Calculated properties

Compound; Symmetry; System; Theory; Result; measured
ordered Mg₀.₅Zn₀.₅S₀.₂₅Se₀.₇₅; P3m1, trigonal; +2% strain applied along the [112̄0] axis; B1WC; theoretical minimum direct band gap 2.493 eV; -
ordered Sc₀.₂₅Al₀.₇₅N; P3m1, trigonal; -; MGGAC; theoretical minimum direct band gap 3.546 eV; -
chalcopyrite beryllium silicon nitride; I4̄2d, tetragonal; external pressure of 10 GPa; optB86b-vdW; theoretical minimum direct band gap 3.636 eV; -
YScAl₂N₄; P2/m, monoclinic; ε_biax = +3.6% in the (001) plane; DFT-PBEsol; theoretical minimum direct band gap 0.783 eV; -
ordered AgIn₀.₅Ga₀.₅S₂; I4̄, tetragonal; -; DFT-HSE06; theoretical minimum direct band gap 1.832 eV; -
Ba₂CaB₂Te₂Se₄; P1̄, triclinic; -; DFT-PBEsol; theoretical minimum direct band gap 1.571 eV; -
InAl₂N₃; P3̄m1, trigonal; external pressure of 6 GPa; RS-DDH; theoretical minimum direct band gap 4.457 eV; -
wurtzite ZnTe; P63mc; +2.25% shear strain between [0001] and [1-100]; GW (G0W0@r²SCAN); theoretical minimum direct band gap 2.501 eV; ZnTe (P63mc): band gap = 2.3 eV (nanostructure, micro-photoluminescence of single nanowires at room temperature)
GaMoO₄F; P4/nmm, tetragonal; -; evGW@r²SCAN; theoretical minimum direct band gap 6.564 eV; -
calcium oxide; -; -; LDA (VWN); theoretical minimum direct band gap 3.861 eV; smallest direct gap = 6.88 eV (NaCl type, single crystal, 2 K, direct gap at X point)
MgTa2O6; P42/mnm; +1.6% uniaxial strain along [110]; DFT-HSE06; "theoretical minimum direct band gap 4.433 eV; energy relative to the unstrained structure 3.287 meV/atom; uniaxial stress (tension positive) 5.715 GPa"; unstrained MgTa2O6 (P42/mnm): band gap = 4.28 eV (absorption edge in optical transmission)
Sr2CuO2F; R-3m; -; WC; theoretical minimum direct band gap 2.277 eV; -